## TaSiC₂ (I-42d)
GGA-PBEsol results
average volume per atom: 12.0 Å³ per atom

## W2N (R-3m)
r2SCAN+rVV10 results
average volume per atom: 12.1 Å³ per atom

## TiMoGe2 (P-6m2)
PET-OMAD-S (machine-learned potential) results
average volume per atom: 15.7 Å³ per atom

## MnFeCo₂Pt₂Ni₂ (Pmmm), m/n superlattice, m = 1, n = 1
GGA-PBE results
average volume per atom: 12.6 Å³ per atom

## Nb2Ta2S3Te3Se2 (P3m1)
rVV10 results
average volume per atom: 23.7 Å³ per atom

## MnFeCoNi2 (Pc), 2 + 2 superlattice
MACE-MPA-0 (machine-learned potential) results
average volume per atom: 11.4 Å³ per atom

## LaYO₃ (P3m1), m/n superlattice, m = 3, n = 3
GGA-PBEsol results
average volume per atom: 14.6 Å³ per atom

## AlBN₂ (P3m1)
PET-OMAD-S (machine-learned potential) results
average volume per atom: 8.2 Å³ per atom

## In₂MgZnSi₂N₆ (P1), m/n superlattice, m = 2, n = 2
GGA-PBEsol results
average volume per atom: 11.9 Å³ per atom

## CsLaZr2O6 (Amm2)
r²SCAN results
average volume per atom: 14.7 Å³ per atom

## orthorhombic SiSe₂
r2SCAN+D3(BJ) results
average volume per atom: 28.0 Å³ per atom
measured: volume = 28.28 Å³/atom (diffraction)

## PdPtAu₂ (P-6m2), m/n superlattice, m = 2, n = 2
EAM (force field) results
average volume per atom: 16.0 Å³ per atom

## MoWB₈ (Pmmn), m/n superlattice, m = 2, n = 2
PET-MAD-S 1.6 (machine-learned potential) results
average volume per atom: 8.4 Å³ per atom

## BiFeO₃ (R3c)
MACE-MPA-0 (machine-learned potential) results
remark: not the ground state
average volume per atom: 13.1 Å³ per atom
measured: volume = 12.47 Å³/atom (295 K, diffraction)

## AlGaB₄N₆ (Pm), m/n superlattice, m = 1, n = 1
r²SCAN results
average volume per atom: 7.5 Å³ per atom

## Mn₂SbAs (P-3m1), m/n superlattice, m = 2, n = 2
MACE-MPA-0 (machine-learned potential) results
average volume per atom: 18.1 Å³ per atom

## LiCuSb (P63mc)
PBE+D3(BJ) results
average volume per atom: 17.4 Å³ per atom

## InBN₂ (P3m1)
PW91 results
average volume per atom: 10.9 Å³ per atom

## fcc Pt
GGA-PBE results
average volume per atom: 15.6 Å³ per atom
measured: volume = 15.09 Å³/atom (diffraction)

## rock-salt AgCl (Fm-3m)
MACE-MPA-0 (machine-learned potential) results
average volume per atom: 22.3 Å³ per atom
measured: volume = 21.33 Å³/atom (diffraction)

## PdBrCl (P2/c), m/n superlattice, m = 2, n = 2
rev-vdW-DF2 results
average volume per atom: 25.5 Å³ per atom

## TiTaSiGe (Pmm2)
PET-OMat-S (machine-learned potential) results
average volume per atom: 16.1 Å³ per atom

## Ba₃NBi (P6₃/mmc)
GGA-PBE results
average volume per atom: 35.5 Å³ per atom

## NbTiN₂ (P-3m1)
GGA-PBE results
average volume per atom: 10.4 Å³ per atom